Computed values

Formula & Space group & Case & lab value & Method & Remark & Result \\
\hline
Ti2WHfO8 & P-4m2 & - & - & GGA-PBEsol & doubtful & density of states within about 0.4 eV of the Fermi level 0.452 states/eV per atom; spin polarisation near the Fermi level 29.90 % \\
NbWTi2O8 & Pm & -0.5% biaxial strain in the (001) plane & - & RPBE & - & density of states within about 0.4 eV of the Fermi level 0.418 states/eV per atom \\
TaV3O8 & Amm2 & +0.5% uniaxial strain along [010] & - & GGA-PBEsol & - & density of states within about 0.4 eV of the Fermi level 0.403 states/eV per atom; spin polarisation near the Fermi level 79.42 %; largest spin moment on one atom 1.617 μB; energy relative to the unstrained cell 0.130 meV/atom; uniaxial stress, positive in tension 0.737 GPa \\
Ti4GeSi7 & C2 & +2.4% shear strain between [001] and [010] & - & GGA-PBE & - & density of states within about 0.4 eV of the Fermi level 0.369 states/eV per atom; energy relative to the unstrained cell 1.705 meV/atom; shear stress 1.616 GPa \\
Pb2Si4C5Ge & P3m1 & - & - & GGA-PBE & - & density of states within about 0.4 eV of the Fermi level 0.139 states/eV per atom \\
Nb2WTiO8 & Pm & -0.8% biaxial strain in the (001) plane & - & GGA-PBE & - & density of states within about 0.4 eV of the Fermi level 0.477 states/eV per atom; mean in-plane stress, positive in tension -2.174 GPa \\
In4Ni & Ccce & +2% biaxial strain in the (001) plane & - & GGA-PBE & - & density of states within about 0.4 eV of the Fermi level 0.494 states/eV per atom \\
β-Cu2P2O7 & - & +0.5% biaxial strain in the (100) plane & - & GGA-PBEsol & not the ground state & density of states within about 0.4 eV of the Fermi level 0.182 states/eV per atom; spin polarisation near the Fermi level -17.25 %; largest spin moment on one atom 0.596 μB; energy relative to the unstrained cell 0.185 meV/atom; mean in-plane stress, positive in tension 0.893 GPa \\
CuIn5Se8 & F-43m & - & - & optB88-vdW & - & density of states within about 0.4 eV of the Fermi level 0.306 states/eV per atom \\
Hf2ZrNbO8 & Pmm2 & -0.8% biaxial strain in the (001) plane & - & LDA & doubtful & density of states within about 0.4 eV of the Fermi level 0.311 states/eV per atom \\
NbHfGe2O8 & P-4m2 & - & - & GGA-PBE & - & density of states within about 0.4 eV of the Fermi level 0.177 states/eV per atom \\
TaSSe & P-6m2 & - & - & GGA-PBE & doubtful & density of states within about 0.4 eV of the Fermi level 0.645 states/eV per atom \\
Co6MgGe6 & P6/mmm & +3% biaxial strain in the (0001) plane & - & GGA-PBE & - & density of states within about 0.4 eV of the Fermi level 0.578 states/eV per atom \\
Ni2Co2RuSi10 & R-3m & +2% biaxial strain in the (0001) plane & - & GGA-PBE & - & density of states within about 0.4 eV of the Fermi level 0.312 states/eV per atom; energy relative to the unstrained cell 9.850 meV/atom; mean in-plane stress, positive in tension 5.242 GPa \\
Mn4MgS6 & R-3 & - & - & GGA-PBEsol & - & density of states within about 0.4 eV of the Fermi level 0.554 states/eV per atom; spin polarisation near the Fermi level -2.45 %; largest spin moment on one atom 3.117 μB \\
Co & Fm-3m & spins alternating (001) planes & Co (cubic close-packed (fcc), nanocrystalline, Fm-3m): ordered moment = 1.8 μB (film, 21.6 nm, for Co, 300 K, SQUID magnetometry) & GGA-PBEsol & - & density of states within about 0.4 eV of the Fermi level 2.126 states/eV per atom; largest spin moment on one atom 0.001 μB \\